With PBEsol, we obtain for CsBeBr$_{2}$Cl (Cmc2$_{1}$, No. 36) (remark: doubtful) a harmonic mean of the directional hole effective masses of 1.499 mₑ.
Calculations on Ga$_{2}$PBi (P3m1, No. 156) with PBEsol (remark: without LO-TO splitting) yield a highest phonon wavenumber at q = 0 (without LO–TO splitting) of 328 1/cm.
With r2SCAN, we obtain for Ca$_{2}$AgY (P4mm, No. 99) (on the lattice of Ca2MgY) (remark: doubtful) a (ρλ)_c of 14.43 10⁻¹⁶ Ω m².
Calculations on YSH (P-6m2, No. 187) (+1.6% biaxial strain in the (11-20) plane) with PET-OMat-S (machine-learned potential) yield a strain energy per atom of 4.475 meV/atom and an average in-plane stress (σ$_{xx}$ + σ$_{yy}$)/2 (tensile > 0) of 2.917 GPa.
With r2SCAN, we obtain for Al$_{2}$Pd$_{3}$Zn (P4/mmm, No. 123) (remark: without LO-TO splitting) a highest phonon wavenumber at q = 0 (without LO–TO splitting) of 311 1/cm.
With HSE06, we obtain for Sc$_{6}$WO$_{12}$ (R-3, No. 148) (+5.4% shear strain between [1-100] and [0001]) (remark: without LO-TO splitting) a highest phonon wavenumber at q = 0 (without LO–TO splitting) of 864 1/cm.
With r2SCAN, we obtain for Au$_{3}$Cu$_{5}$ (Cmmm, No. 65) (+1.2% biaxial strain in the (001) plane) a longest Cu–X distance (X = first-shell neighbor) of 2.809 Å and a lattice strain Δd/d$_{0}$ of the (001) planes of -1.706 %.
With r2SCAN+D3(BJ), we obtain for rhombohedral ZnIn2S4 (R3m) (+1.5% biaxial strain in the (0001) plane) a strain energy per atom of 4.078 meV/atom and an average in-plane stress (σ$_{xx}$ + σ$_{yy}$)/2 (tensile > 0) of 1.873 GPa.
With r2SCAN, we obtain for Mg7ZnO8 (R-3m) a unit-cell parameter a of 2.974 Å, a unit-cell edge length c of 58.26 Å, a density ρ of 4.057 g/cm3 and a mean distance to the closest neighbouring atom of 2.099 Å.
Calculations on lead metastannate (R-3, No. 148) (at 6 GPa) with HSE06 yield a calculated minimum direct band gap of 3.956 eV. In the lab, PbSnO3 (Fd-3m) at ambient pressure shows a band gap of 2.8 eV (powder, UV-vis diffuse reflectance).
Calculations on L21 HfRu$_{2}$Sn with HSE06 (remark: doubtful) yield a calculated minimum direct band gap of 0.450 eV.
With r2SCAN, we obtain for PtRu$_{3}$ (Pm-3m, No. 221) (on the lattice of PtCu3) an electron-phonon coupling parameter of 0.447 and an electronic mean free path ℓ at 300 K of 8.531 nm.
With r2SCAN+SOC, we obtain for BaMgCu2Si2 (P-3m1) a formation energy per atom of -0.29 eV atom⁻¹.
Calculations on Mo$_{3}$S$_{5}$Te (P3m1, No. 156) with rVV10 yield a density of electronic states g(E) within roughly 0.2 eV on either side of the Fermi level of 0.412 states/eV per atom, a VRH shear modulus G of 27.33 GPa, an isotropic Young's modulus in the Voigt–Reuss–Hill (VRH) scheme of 69.60 GPa, a c$_{11}$ of 163.0 GPa, a c$_{12}$ of 14.22 GPa and a c$_{13}$ of 27.62 GPa.
Calculations on MgZnHg$_{4}$Se$_{4}$Te$_{2}$ (Cm, No. 8) (at 8 GPa) with LDA yield a calculated minimum direct band gap of 0.538 eV.
Calculations on HfPtAg (I4mm) with HISS yield a density of electronic states g(E) within roughly 0.2 eV on either side of the Fermi level of 0.237 states/eV per atom, a mean Fermi velocity ⟨v$_{F}$⟩ of 7.600 10⁵ m/s, a VRH shear modulus G of 71.78 GPa, an isotropic Young's modulus in the Voigt–Reuss–Hill (VRH) scheme of 187.8 GPa, a c$_{11}$ of 230.5 GPa and a c$_{12}$ of 169.4 GPa.
Calculations on magnesium selenate (I-4, No. 82) with revTPSS yield a calculated minimum direct band gap of 4.393 eV.
Calculations on CuV$_{2}$Te$_{4}$ (C2/m, No. 12) with PBEsol yield a density of electronic states g(E) within roughly 0.2 eV on either side of the Fermi level of 0.677 states/eV per atom, a spin polarization near E$_{F}$ of 67.74 % and a maximum spin magnetic moment on a single atom of 1.726 μB.
Calculations on wurtzite CdO (P63mc) with SevenNet-0+D3(BJ) (machine-learned potential) yield a mean atomic volume of 16.6 Å3/atom. When CdO (Fm-3m) is measured, the volume is 12.94 Å³/atom (diffraction).
With mBEEF, we obtain for potassium hexafluorotantalate(V) (P4$_{2}$/mcm, No. 132) (on the lattice of AgTaF6) a calculated E$_{g}$ of 6.93 eV.
Calculations on PtRhCu$_{2}$ (Cmmm, No. 65) with PET-OMat-S (machine-learned potential) yield a VRH shear modulus G of 62.60 GPa, an isotropic Young's modulus in the Voigt–Reuss–Hill (VRH) scheme of 168.6 GPa, a Poisson's ratio ν$_{H}$ in the Hill approximation of 0.346, a longitudinal acoustic velocity (polycrystalline average) of 4.508 km/s, a transverse sound velocity v$_{t}$ of the polycrystalline aggregate of 2.186 km/s and an elastic Debye temperature θ$_{D}$ of 307.4 K.
With PBEsol, we obtain for WO3 (Pbcm) (+0.75% uniaxial strain along [100]) a mean atomic volume of 14.0 Å3/atom. Experimentally, unstrained WO3 (P21/c) has a volume of 13.24 Å³/atom (diffraction).
Calculations on KScO$_{2}$ (P4/nmm, No. 129) with vdW-DF-cx yield a formation energy per atom of -2.99 eV atom⁻¹.
Calculations on CaHfN$_{2}$ (I4$_{1}$/amd, No. 141) with PET-OMAD-S (machine-learned potential) (remark: doubtful: the cell is unstable against strain in DFT) yield a c$_{11}$ of 376.2 GPa, a c$_{12}$ of 85.79 GPa, a c$_{13}$ of 80.58 GPa, a c$_{33}$ of 334.5 GPa and a c$_{44}$ of -164.5 GPa.